Calculated properties

Within r2SCAN, the (11-20) face of SnSi2Ge3 (P3m1, trigonal) (d_slab = 8.0 Å, hydrogen termination) is found to have an ionization energy of 4.67 eV.

The (11-20) surface of HfWN2 (P-6m2) (4.4 Å film) was studied in vdW-DF-cx, where its WF equals 3.70 eV.

Within LAK, a V_Ge[0] center (site 1 of 4) in SnGe4STe4 (Cm, monoclinic) (30-atom cell, chemical potentials of the pure elements) (remark: doubtful: it includes the strain energy of another functional's geometry) is found to have a formation energy of 0.21 eV.

Within PBE, the (010) face of GeZrO4 (P21/m, monoclinic) (film thickness 3.7 Å) is found to have a specific surface energy of 0.55 J/m².

A sheet of SnPtS4 (C2/m, monoclinic) (thickness of 3 layers) was studied in HSE06, where its electron affinity equals 4.88 eV.

Bi substituting for Ir in Na2IrO3 (C2/m) (25% Bi) was studied in LDA, where its average DOS within approximately ±0.4 eV of the Fermi level equals 0.412 states/eV per atom, its spin polarization P close to the Fermi level equals -19.50 %, its cell spin magnetic moment equals 1.744 μ_B and its largest atomic spin magnetic moment equals 0.540 μ_B.

Within HSE06, the (11-20) surface of wurtzite InSb (P63mc) (9.2 Å film) is found to have an electron affinity of 3.54 eV. Experimentally, InSb (F-43m) has an electron affinity of 4.59 eV.

Within LDA, the (100) face of disilver selenide (Cmcm, orthorhombic) (film thickness 9.0 Å) is found to have an electron affinity of 4.92 eV.

Within PBE, a neutral In-on-Ga antisite (6-fold site) in InGa2AlO6 (Cm) (30-atom cell, from the pure elements) is found to have a formation energy of 0.55 eV.

Within PBE+D3, the (010) face of dirubidium sulfide (Pnma, orthorhombic) (film thickness 10.1 Å) is found to have an electron affinity of 0.36 eV.

A Sn_Al center in BaAlSiH (P3m1, trigonal) (at a (0001) biaxial strain of +0.5% (ordered structure's axes), site fraction 1/9) was studied in LAK (remark: doubtful: it includes the strain energy of another functional's geometry), where its substitution energy E_sub equals 1.17 eV.

S substituting for As (site 2 of 5) in GaAl4As5 (R3m) (1 in 15) was studied in PBEsol, where its computed largest energy gap near the Fermi level equals 1.129 eV and its computed HOMO-LUMO gap equals 0.000 eV.

The (11-20) face of Ga4AlP2As3 (R3m, rhombohedral) (film thickness 7.9 Å) was studied in PET-OMat-S+D3(BJ) (machine-learned potential), where its specific surface energy equals 0.89 J/m².

zinc-blende mercury(II) selenide (F-43m, cubic) was studied in SevenNet-l3i5 (machine-learned potential), where its shear modulus (VRH average) equals 12.52 GPa, its E_Hill equals 34.25 GPa, its elastic stiffness coefficient c11 equals 52.92 GPa, its elastic stiffness coefficient c12 equals 38.35 GPa, its elastic stiffness coefficient c44 equals 17.99 GPa and its Poisson's ratio νH in the Hill approximation equals 0.368. As measured, HgSe (F-43m) has a shear modulus of 14.8 GPa (isotropic average of measured elastic constants), a C11 of 69 GPa (0 K, 10 MHz ultrasonic pulse-echo), a C12 of 51.05 GPa (0 K, 10 MHz ultrasonic pulse-echo), a C44 of 22.7 GPa (ultrasonic wave velocities) and a Poisson's ratio of 0.361 (isotropic average of measured elastic constants).

Within MACE-MPA-0 (machine-learned potential), the (110) face of ZrWTe8 (P422, tetragonal) (film thickness 9.1 Å) is found to have a specific surface energy of 0.12 J/m².

Within PBE, the (0001) surface of GdCl3 (P63/m) (4.1 Å film) is found to have a specific surface energy of 0.00 J/m².

A Fe_Co center in CoNiTi2O6 (R3, rhombohedral) (substitution level 1/4) was studied in WC, where its cell spin magnetic moment equals 21 μ_B and its largest atomic spin magnetic moment equals 3.824 μ_B.

Within r2SCAN, a Te_P center in InAlPAs (Pmm2, orthorhombic) (substitution level 1/8) is found to have a computed largest energy gap near the Fermi level of 1.452 eV and a computed HOMO-LUMO gap of 0.000 eV.

The (10-10) face of wurtzite carborundum (d_slab = 8.0 Å, hydrogen termination) was studied in PBE, where its surface formation energy with respect to the bulk and H2 molecules equals -0.060 J/m².

The (110) face of cubic VFeSb (film thickness 6.1 Å) was studied in PBE (remark: doubtful), where its largest atomic spin magnetic moment equals 1.636 μ_B.

A (11-20) film of CdSiP2 (about 8 Å thick (on the ordered crystal's own axes), with Sb for the outermost P) was studied in HSE06, where its electron affinity equals 4.21 eV.

A sheet of zirconium triselenide (P21/m, monoclinic) (1 ML) was studied in r2SCAN+D3(BJ), where its nearest-neighbor distance averaged over all atoms equals 2.539 Å, its thickness between the outermost atoms equals 6.212 Å, its unit-cell edge length a equals 3.760 Å and its unit cell dimension b equals 5.443 Å.

Within r2SCAN+rVV10, a neutral Ge-on-Si antisite in ZrSi4GeN8 (I-4) (28-atom cell, from the pure elements) (remark: doubtful: it includes the strain energy of another functional's geometry) is found to have a formation energy of 2.59 eV.

ScNbSi2 (Pmn21, orthorhombic) was studied in PET-OMAD-S+D3(BJ) (machine-learned potential), where its bulk elastic modulus equals 145 GPa.